Computed values

We ran PBEsol on KAlSiO4 [I-4] and found that its lowest optical phonon at the zone centre (negative if imaginary) is 83.25 cm⁻¹, its mean electronic relative permittivity is 2.381, its long-wavelength refractive index (mean over directions) is 1.543 and its birefringence (extraordinary less ordinary index) is -0.004. When KAlSiO4 (kaliophilite) is measured, the refractive index is 1.532 (at 589 nm) and the size of the birefringence is 0.005 (single crystal, at 589 nm).
When Zr2PtS2Se4 [P3m1] is calculated with HISS, the computed band gap is 0.98 eV.
We ran BLYP on CrFePd8Au2 [Fmmm] (remark: not the ground state) and found that its density of states within about 0.4 eV of the Fermi level is 1.081 states/eV per atom, its spin polarisation near the Fermi level is 5.40 % and its largest spin moment on one atom is 3.181 μB.
We ran DD-RSH-CAM on Cs5K3S2Se2 [Cm] and found that its computed band gap is 4.00 eV.
We ran HSE06 on Hf5Ni [P4/mmm] (on the lattice of Hf5Pd) and found that its lowest optical phonon at the zone centre (negative if imaginary) is 48.39 cm⁻¹.
When CuOSeY [P4/nmm] (under 5 GPa) is calculated with mBEEF, the computed smallest direct gap is 2.076 eV. Experiment gives CuOSeY (tetragonal, P4/nmm) at ambient pressure an optical gap of 2.58 eV (powder, direct, diffuse reflection).
We ran PBEsol on AlMo2Nb [Ama2] and found that its formation energy is -0.24 eV/atom.
We ran rVV10 on AgGaO4Sn [I-4] (constrained to the AgScSnO4 lattice) and found that its computed smallest direct gap is 0.478 eV.
When CaF2 [Pnma] is calculated with HSE06+BSE, the binding energy of the lowest direct exciton is 1.546 eV, the energy of the lowest bright exciton is 8.474 eV and the refractive index at 589 nm with excitons is 1.602. Experimentally, CaF2 (Fm-3m) has an exciton binding energy of 1 eV (single crystal, from exciton peak to conduction band bottom, spectra accuracy about 0.6 eV, X-ray emission/quantum yield spectra). Experimentally, CaF2 (fluorspar, Fm-3m) has a refractive index of 1.434 (at 589 nm).
We ran r2SCAN+D3(BJ) on Ca2Cl2S [P-3m1] and found that its formation energy is -2.67 eV/atom.
We ran PBEsol on Ni2B [C2/m] and found that its bulk modulus is 261 GPa. Experimentally, Ni2B (I4/mcm) has a bulk modulus of 236.8 GPa (powder, high-pressure X-ray diffraction).
When O4S3SeTe4 [Cm] is calculated with rVV10, the bulk modulus is 32 GPa.
We ran PBEsol on HSE06 bands + SOC on 2H-Se2W (remark: doubtful) and found that its electron mobility at 300 K (mean over directions) is 202.9 cm²/(V s), its electron mobility at 300 K (in the basal plane) is 200.4 cm²/(V s) and its electron mobility at 300 K (along c) is 207.8 cm²/(V s). Experiment gives it an electron mobility of 100 cm²/(V s) and an electron mobility of 100 cm²/(V s) (2H, in the basal plane, Hall mobility, n-type).
When GeZn2Zr [P4/mmm] is calculated with r2SCAN, the density of states within about 0.2 eV of the Fermi level is 0.288 states/eV per atom, the mean Fermi velocity is 7.912 10⁵ m/s, the Drude plasma energy (mean over directions) is 6.097 eV, the Drude plasma energy (in the basal plane) is 6.237 eV, the Drude plasma energy (along c) is 5.806 eV and the resistivity times mean free path, ρλ (mean over directions) is 13.25 10⁻¹⁶ Ω m².
When AgInSc2 [Pmmm] is calculated with MACE-MPA-0 (machine-learned potential), the shear modulus (Hill average) is 33.43 GPa, the Young's modulus (Hill average) is 85.57 GPa, the Poisson's ratio (Hill average) is 0.280, the longitudinal speed of sound in a polycrystal is 4.253 km/s, the transverse speed of sound in a polycrystal is 2.352 km/s and the elastic Debye temperature is 280.7 K.
We ran r2SCAN on Cd3Mg2Se5 [I-4m2] and found that its lattice constant a is 4.292 Å, its lattice constant c is 30.16 Å, its density is 4.666 g/cm³, its mean distance to the nearest neighbour is 2.608 Å, its shortest distance from Cd to its first shell of neighbours is 2.651 Å and its longest distance from Cd to its first shell of neighbours is 2.655 Å.